Simulation summary

At the a learned potential, on a structure that the potential relaxed and DFT didn't level, TaNi2Pt2 (C2/m) shows a MLIP-relaxed volume (no DFT relaxation) of 13.64 Å³/atom, a ΔEf with both energy and relaxation from an ML potential instead of DFT of -0.462 eV per atom and a MLIP energy above competing phases (MLIP-relaxed structure, no DFT relaxation) of 80 meV/atom. According to a learned potential, on a structure that the potential relaxed and DFT didn't, RbNaZrF6 (F-43m) has a MLIP-relaxed volume (no DFT relaxation) of 17.43 Å³/atom, a ΔEf with both energy and relaxation from an ML potential instead of DFT of -3.609 eV per atom and a MLIP energy above competing phases (MLIP-relaxed structure, no DFT relaxation) of 25 meV/atom. According to a learned potential, on a structure that the potential relaxed and DFT didn't, P9 Sc7 (Fm-3m) has a MLIP-relaxed volume (no DFT relaxation) of 18.20 Å³/atom, a ΔEf with both energy and relaxation from an ML potential instead of DFT of -1.311 eV per atom and a MLIP energy above competing phases (MLIP-relaxed structure, no DFT relaxation) of 120 meV/atom. At the a learned potential, on a structure that the potential relaxed and DFT didn't level, La3NS3 (Pnma) shows a MLIP-relaxed volume (no DFT relaxation) of 23.59 Å³/atom, a ΔEf with both energy and relaxation from an ML potential instead of DFT of -2.295 eV per atom and a MLIP energy above competing phases (MLIP-relaxed structure, no DFT relaxation) of -20 meV/atom. According to a learned potential, on a structure that the potential relaxed and DFT didn't, Ga1 Ir3 Zr5 (P63/mcm) has a MLIP-relaxed volume (no DFT relaxation) of 18.55 Å³/atom, a ΔEf with both energy and relaxation from an ML potential instead of DFT of -0.658 eV per atom and a MLIP energy above competing phases (MLIP-relaxed structure, no DFT relaxation) of 134 meV/atom. According to a learned potential, on a structure that the potential relaxed and DFT didn't, Li7 Nb1 O10 Si2 (P-1) has a MLIP-relaxed volume (no DFT relaxation) of 9.78 Å³/atom, a ΔEf with both energy and relaxation from an ML potential instead of DFT of -2.696 eV per atom and a MLIP energy above competing phases (MLIP-relaxed structure, no DFT relaxation) of 98 meV/atom. According to a learned potential, on a structure that the potential relaxed and DFT didn't, AlH12TeBrO9 (R3) has a MLIP-relaxed volume (no DFT relaxation) of 10.24 Å³/atom, a ΔEf with both energy and relaxation from an ML potential instead of DFT of -1.268 eV per atom and a MLIP energy above competing phases (MLIP-relaxed structure, no DFT relaxation) of 71 meV/atom. At the a learned potential, on a structure that the potential relaxed and DFT didn't level, Co1 Cs2 O2 (C2/c) shows a MLIP-relaxed volume (no DFT relaxation) of 23.70 Å³/atom, a ΔEf with both energy and relaxation from an ML potential instead of DFT of -1.307 eV per atom and a MLIP energy above competing phases (MLIP-relaxed structure, no DFT relaxation) of 64 meV/atom. According to a learned potential, on a structure that the potential relaxed and DFT didn't, Co1 Ge1 Li1 (Pnma) has a MLIP-relaxed volume (no DFT relaxation) of 13.93 Å³/atom, a ΔEf with both energy and relaxation from an ML potential instead of DFT of -0.233 eV per atom and a MLIP energy above competing phases (MLIP-relaxed structure, no DFT relaxation) of 56 meV/atom. At the a learned potential, on a structure that the potential relaxed and DFT didn't level, Cl5 Mn1 Ti1 (C2/m) shows a MLIP-relaxed volume (no DFT relaxation) of 23.89 Å³/atom, a ΔEf with both energy and relaxation from an ML potential instead of DFT of -1.745 eV per atom and a MLIP energy above competing phases (MLIP-relaxed structure, no DFT relaxation) of 47 meV/atom. According to a learned potential, on a structure that the potential relaxed and DFT didn't, Cd2 Cs1 Cu1 Se3 (P42/mmc) has a MLIP-relaxed volume (no DFT relaxation) of 27.78 Å³/atom, a ΔEf with both energy and relaxation from an ML potential instead of DFT of -0.772 eV per atom and a MLIP energy above competing phases (MLIP-relaxed structure, no DFT relaxation) of 59 meV/atom. At the a learned potential, on a structure that the potential relaxed and DFT didn't level, Na1 O4 Rh1 Ti1 (Cmc21) shows a MLIP-relaxed volume (no DFT relaxation) of 10.36 Å³/atom, a ΔEf with both energy and relaxation from an ML potential instead of DFT of -2.131 eV per atom and a MLIP energy above competing phases (MLIP-relaxed structure, no DFT relaxation) of 46 meV/atom. At the a learned potential, on a structure that the potential relaxed and DFT didn't level, Cs2 Li1 N6 V3 (C2) shows a MLIP-relaxed volume (no DFT relaxation) of 16.08 Å³/atom, a ΔEf with both energy and relaxation from an ML potential instead of DFT of -0.599 eV per atom and a MLIP energy above competing phases (MLIP-relaxed structure, no DFT relaxation) of 168 meV/atom. According to a learned potential, on a structure that the potential relaxed and DFT didn't, Li11 N4 (P-6m2) has a MLIP-relaxed volume (no DFT relaxation) of 11.72 Å³/atom, a ΔEf with both energy and relaxation from an ML potential instead of DFT of -0.364 eV per atom and a MLIP energy above competing phases (MLIP-relaxed structure, no DFT relaxation) of 75 meV/atom. According to a learned potential, on a structure that the potential relaxed and DFT didn't, Ge1 Li4 O4 (P-43m) has a MLIP-relaxed volume (no DFT relaxation) of 8.92 Å³/atom, a ΔEf with both energy and relaxation from an ML potential instead of DFT of -2.144 eV per atom and a MLIP energy above competing phases (MLIP-relaxed structure, no DFT relaxation) of 139 meV/atom. In the lab, Ge1 Li4 O4 (Cmcm) shows a volume of 9.60 Å³/atom (diffraction). At the a learned potential, on a structure that the potential relaxed and DFT didn't level, C1 Sc1 Si1 (Cmcm) shows a MLIP-relaxed volume (no DFT relaxation) of 14.02 Å³/atom, a ΔEf with both energy and relaxation from an ML potential instead of DFT of -0.362 eV per atom and a MLIP energy above competing phases (MLIP-relaxed structure, no DFT relaxation) of 231 meV/atom.